Co₂NiSi₆ in P3̄m1, Ni-site Zn, 1-in-4 replacement by DFT (PBE) (remark: doubtful: it includes the strain energy of another functional's geometry) -> energy of substitution 2.7 eV
Al₂Ti (111) in Fm3̄m, 10.7 Å thick film by vdW-DF-cx (remark: doubtful: the cells may differ in a second way, such as a distortion that only some of them made, so their differences needn't come from the stated change) -> average DOS within approximately ±0.2 eV of the Fermi level 1.065 states/eV per atom
Au2Cu2InSn in I4mm by DFT (PBE) -> average DOS within approximately ±0.2 eV of the Fermi level 0.294 states/eV per atom
CoNiGeSi (110) in Pmm2, 8.9 Å thick film by r²SCAN+rVV10 (remark: doubtful: the cells may differ in a second way, such as a distortion that only some of them made, so their differences needn't come from the stated change) -> work function 4.9 eV
InP, (110) film, about 10 Å thick, with Sb for the outermost P by AM05 -> ionization potential (IP) 4.2 eV
Ta2O5 in Cmmm, (010) surface, 13.0 Å film by PET-OMAD-S (machine-learned potential) -> specific surface energy 0.8 J m⁻²
GaAlN₂ in Pmc2₁, Ga-site Sn, 1-in-8 replacement by MACE-MPA-0 (machine-learned potential) -> energy of substitution 1.7 eV
wurtzite SiGe by hybrid DFT (HSE06) -> calculated minimum direct energy gap 1.041 eV
NbMoS₄ in P3̄m1, S-site As (site 2 of 4), with 4.17% arsenic by DFT (LDA) -> average DOS within approximately ±0.4 eV of the Fermi level 0.395 states/eV per atom
Nb₂VSnO₈ in Imm2 by DFT (r2SCAN) -> cell volume per atom 12 Å3/atom
Pt3Ni5Ge2Si2 in P3m1, Zn substituting for Pt (next to 3 Ge, 3 Ni, 3 Pt and 1 Si), 11.1% Zn by DFT (PBEsol) -> average DOS within approximately ±0.4 eV of the Fermi level 0.380 states/eV per atom
wurtzite CdTe in P63mc, (11-20) surface, 11.7 Å film by DFT (PBE) -> calculated E_gap 1.4 eV; vs lab value: CdTe (P63mc): band gap = 1.47 eV (film, UV-Vis absorption)